First-principles data

formula; space group; functional; remark; result; lab value
tetragonal In3NSb2; I-4m2; MACE-MPA-0 (machine-learned potential); -; ΔE_f 0.15 eV/atom; -
BP; Fm-3m; optB88-vdW; -; calculated electronic band gap 0.00 eV; BP (adamantine, F-43m): band gap = 2.0 eV (300 K)
calcite-type nickel carbonate; -; RPBE+U; not the ground state; maximum local spin moment 1.851 μ_B; ordered moment = 1.9 μB (for Ni, at 4.5 K, by neutron diffraction, on a powder)
monoclinic InSc3AlN5; Cm; r2SCAN; -; average In-site bond length (6 nearest neighbors) 2.294 Å; -